First-principles data

PdTa5W4 (P4/mmm); PET-MAD-S 1.6 (machine-learned potential); minimum optical phonon frequency ω_min at the Γ point (imaginary modes negative): 42.01 cm-1
Ge4Si3 (I-4m2), neutral Ge vacancy (site 5 of 5), 70-atom cell, Si-rich; DFT-HSE06 (remark: doubtful: it includes the strain energy of another functional's geometry); ΔEf: 3.11 eV
C5Ta3V2 (R-3m), Vac_C^{0} defect (next to 6 V), calculated in a cell of 40 atoms; DFT-HSE06; density of states within about 0.4 eV of the Fermi energy: 0.336 states/eV per atom
thallium chloride (TlCl) (Fm-3m); SCAN (remark: doubtful: it includes the strain energy of another functional's geometry); E_form: -1.11 eV atom⁻¹ [lab value: TlCl (Pm-3m): formation enthalpy -204.9 kJ/mol (298 K)]
Ga7PAs2Sb4 (Imm2), neutral Ga vacancy (site 6 of 7), 28-atom cell; DFT-r2SCAN; mean radial displacement of the defect's first coordination shell (positive outward): -0.090 angstrom; maximum displacement of a host atom from its unrelaxed position: 0.177 angstrom
Nb2Se6Ti, P_Se defect (next to 1 Nb and 2 Ti) in a sheet, 1 in every 18 substituted; r2SCAN-L; density of states within about 0.4 eV of the Fermi energy: 0.491 states/eV per atom
Cu4Ge2Hg2STe7 (P1); DFT-PBEsol; calculated band gap Eg: 0.00 eV
Mg3Ni2O6 (I4/mmm); BEEF-vdW; magnetic moment: 0.16 μ_B/atom
Au2Mg3Zn2 (Cmmm), (110) facet, film thickness 11.9 Å; r2SCAN+SOC; workfunction: 4.36 eV
Ti2NbTa2C5 (R-3m), neutral Ti vacancy, 40-atom cell; r2SCAN+SOC; density of states within about 0.4 eV of the Fermi energy: 0.263 states/eV per atom
Y8IrZn2 (C2/m), (110) surface, 14.5 Å film; DFT-HSE06; calculated band gap Eg: 0.00 eV
M'-yttrium tantalate, Se_O defect (4-fold site), 3.12% Se doping; DFT-HSE06; calculated width of the largest electronic gap close to EF: 4.637 eV; calculated occupied-unoccupied gap: 4.637 eV [lab value: YTaO4 (P2/c): optical gap 5.1 eV (at an unstated temperature, from absorption and luminescence, on a powder)]